SnBr₂ [#58] was studied in r²SCAN, where its density equals 4.33 g/cm³, its energy above competing phases equals 39 meV/atom and its cohesive energy equals 2.77 eV/atom. In the lab, SnBr2 (Pnma) shows a density of 4.923 g/cm³ and a cohesive energy of 2.71 eV per atom (heats of formation).
Within r²SCAN, orthorhombic CsSnBr3 [Pnma] is found to have a net magnetic moment of 0.0 μB/atom.
CsMgSb [P63/mmc] was studied in r²SCAN+rVV10, where its formation energy equals -0.6 eV/atom.
PtSbTe [#198] was studied in r²SCAN, where its volume equals 24 Å³/atom.
γ-PdCl₂ [#14] was studied in optB86b-vdW, where its volume equals 22 Å³/atom. In experiments on PdCl2 (Pnnm), the volume is 23.33 Å³/atom (diffraction).
Rb₂PtS₂ [#71] was studied in GGA-PBE, where its volume equals 27 Å³/atom. In the lab, Rb2PtS2 (Immm) shows a volume of 26.33 Å³/atom (diffraction).
LiMoO2 [I41/amd] was studied in r²SCAN+U, where its density equals 5.65 g/cm³ and its energy above competing phases equals -41 meV/atom.
Within HSE, BaAg₂SiS₄ [#121] is found to have a volume of 23 Å³/atom.
Within r²SCAN+rVV10, CsNb4Cl11 [Pmma] is found to have a spin polarisation of a current along its best direction of 0.0 %, a largest altermagnetic splitting of 0.00 eV and a mean altermagnetic splitting of 0.000 eV.
Within r²SCAN, ScMnSi [Pnma] is found to have a density of 4.29 g/cm³, an energy above competing phases of -35 meV/atom, a cohesive energy of 4.65 eV/atom and a states at Fermi level of 0.70 per eV per atom. Experiment gives ScMnSi (Fe2P type, P-62m) a density of 4.44 g/cm³ (X-ray density, X-ray diffraction).
Within r²SCAN+U, Fr₂UNpO₆ [#225] is found to have a largest atomic moment of 1.93 μB, a magnetisation of 0.07 T and a lead of parallel spins over the best other order of -14 meV per magnetic atom.
MnNi₂Pt [#123] was studied in r²SCAN, where its energy above competing phases equals 22 meV/atom.
Within HSE, BaAg₂C₃S₂ [#166] is found to have a calculated band gap of 0.0 eV.
Within r²SCAN+rVV10, NaMnSe2 [P3m1] is found to have a volume of 24 Å³/atom.
Within r²SCAN, NbVSi₄ [#181] is found to have a formation energy of -0.5 eV/atom.
Within r²SCAN, Ba₂LaReO₆ [#2] is found to have a calculated band gap of 0.0 eV.